Simulation summary

[HSE06 hybrid DFT] AlPOTeSe2 [P1] (remark: doubtful: it includes the strain energy of another functional's geometry): excess enthalpy over a mechanical mixture of P1 AlPOSe3 and P1 AlPOTe3 = 7.679 meV per atom
[HSE06 hybrid DFT] Ti3Cu4 [I4/mmm], +1% uniaxial strain along [001]: density of states N(E) averaged over approximately E_F ± 0.2 eV = 0.307 states/eV per atom, spin polarization P close to the Fermi level = -3.27 %, maximum local spin moment = 0.579 μ_B, E_strain = 0.537 meV per atom, applied uniaxial stress (σ > 0 for tension) = 1.354 GPa; vs measured: unstrained Ti3Cu4 (I4/mmm): ordered moment 0.17 μB (single crystal, for Ti, 5 K, single-crystal neutron diffraction)
[DFT (PBEsol)] tetragonal Nb1 O4 Y1 [I41/amd]: calculated band gap = 4.1 eV; vs measured: Nb1 O4 Y1 (monoclinic fergusonite, C2/c): band gap 4.55 eV (powder, UV-vis diffuse reflectance)
[HSE06 hybrid DFT] Ga8Sb5As3 [I-4m2]: calculated band gap = 0.4 eV
[HSE06 hybrid DFT] orthorhombic Ag2 K1 [Imma]: elastic Debye temperature θ_D = 156.6 K
[r2SCAN meta-GGA] Cd4SnTe5 [I4/mmm]: mean atomic volume = 29 Å³/atom
[HSE06 hybrid DFT] NiAl4Si [P4/mmm]: formation energy per atom = -0.3 eV per atom
[r2SCAN meta-GGA] rhombohedral Cl6 Cu2 In1 Tl1 [R-3], at 1 GPa: calculated lowest direct band-gap energy E_dir = 1.745 eV